{"compound": "Ru3Al2B2", "space_group": "Cmmm", "method": "DFT-PBEsol", "volume [Å³ per atom]": 11.0}
{"compound": "BaCrO4", "space_group": "I41/a", "lab value": "BaCrO4 (Pnma): volume 15.38 Å³/atom (diffraction)", "method": "DFT-PBEsol", "volume [Å³ per atom]": 15.4}
{"compound": "Mo2CoB2", "space_group": "Immm", "method": "DFT-PBEsol", "volume [Å³ per atom]": 10.0}
{"compound": "SrAuZnSi2", "space_group": "I-4m2", "method": "SevenNet-l3i5 (machine-learned potential)", "volume [Å³ per atom]": 19.6}
{"compound": "Ta₂RhCo", "space_group": "Pmmm", "method": "DFT-r2SCAN", "volume [Å³ per atom]": 14.8}
{"compound": "LaAuCuGa₂", "space_group": "P4/nmm", "method": "SevenNet-l3i5 (machine-learned potential)", "volume [Å³ per atom]": 20.0}
{"compound": "Ti₃Si₂Ge₄", "space_group": "C2", "method": "PET-MAD-S 1.6 (machine-learned potential)", "volume [Å³ per atom]": 15.2}
{"compound": "Zr2NiP2", "space_group": "P63/mmc", "method": "r²SCAN+rVV10", "volume [Å³ per atom]": 15.9}
{"compound": "Zr8N8Te3Se", "space_group": "Imm2", "method": "PET-OMAD-S (machine-learned potential)", "volume [Å³ per atom]": 16.0}
{"compound": "Ta₃W₄Cr", "space_group": "P4/mmm", "method": "PET-OMat-S (machine-learned potential)", "volume [Å³ per atom]": 16.3}
{"compound": "GeCSi₆", "space_group": "Cmm2", "method": "GFN1-xTB (tight binding)", "volume [Å³ per atom]": 20.4}
{"compound": "MgZn₃Se₃Te", "space_group": "P3m1", "method": "DFT-HSE06", "volume [Å³ per atom]": 25.4}
{"compound": "Sc₄GeO₈", "space_group": "C2/m", "method": "DFT-HSE06", "volume [Å³ per atom]": 11.9}
{"compound": "Y₃Au₂Ga", "space_group": "P4/mmm", "method": "mBEEF", "volume [Å³ per atom]": 23.0}
{"compound": "ZrSnSSe₃", "space_group": "P1", "method": "HSE06+D3(BJ)", "volume [Å³ per atom]": 23.9}
{"compound": "Sr₂As₃P₃", "space_group": "Cm", "method": "MACE-MPA-0 (machine-learned potential)", "volume [Å³ per atom]": 23.9}
{"compound": "PdAuAgSn₂", "space_group": "P3m1", "method": "DFT-HSE06", "volume [Å³ per atom]": 20.7}
{"compound": "TlAlPo₂", "space_group": "I4/mcm", "method": "DFT-r2SCAN", "volume [Å³ per atom]": 34.0}
{"compound": "WIr₂Al", "space_group": "P4/mmm", "method": "r²SCAN+D3(BJ)-ATM", "volume [Å³ per atom]": 14.1}
{"compound": "Mg2Ga2S2Se3", "space_group": "P-3m1", "method": "PET-OMat-S+D3(BJ) (machine-learned potential)", "volume [Å³ per atom]": 22.0}
{"compound": "Au₈Sb", "space_group": "I4/mmm", "method": "DFT-r2SCAN", "volume [Å³ per atom]": 18.4}
{"compound": "Mg2NF", "space_group": "I41/amd", "lab value": "volume 11.00 Å³/atom (diffraction)", "method": "MS-B86bl", "volume [Å³ per atom]": 11.3}
{"compound": "SrEuAg₂Cu₂Ge₄", "space_group": "C222", "method": "DFT-PBEsol", "volume [Å³ per atom]": 19.0}
{"compound": "Ti₂NiPtGe₂", "space_group": "P4̄m2", "method": "vdW-DF3-opt2", "volume [Å³ per atom]": 16.2}
{"compound": "Ta₃NbN₄O₄", "space_group": "C2", "method": "DFT-r2SCAN", "volume [Å³ per atom]": 13.2}
{"compound": "La₄Te₃S₅", "space_group": "P2", "method": "GAM", "volume [Å³ per atom]": 27.9}
{"compound": "Mn₂Fe₂PdPt₅Ni₆", "space_group": "Fmm2", "method": "PET-OMat-S (machine-learned potential)", "volume [Å³ per atom]": 13.2}
{"compound": "NiCu4", "space_group": "I4/m", "method": "PET-OMat-S (machine-learned potential)", "volume [Å³ per atom]": 11.5}
{"compound": "Sr₄AlIn₃", "space_group": "Pm", "method": "PET-OMat-S (machine-learned potential)", "volume [Å³ per atom]": 36.5}
{"compound": "L12 Pt₃Pb", "lab value": "volume 16.71 Å³/atom (diffraction)", "method": "DFT-PBEsol", "volume [Å³ per atom]": 16.8}
{"compound": "Ti₂CoPd", "space_group": "Cmmm", "method": "SevenNet-l3i5 (machine-learned potential)", "volume [Å³ per atom]": 14.6}
{"compound": "KNa₂P", "space_group": "Pmmn", "method": "DFT-r2SCAN", "volume [Å³ per atom]": 28.0}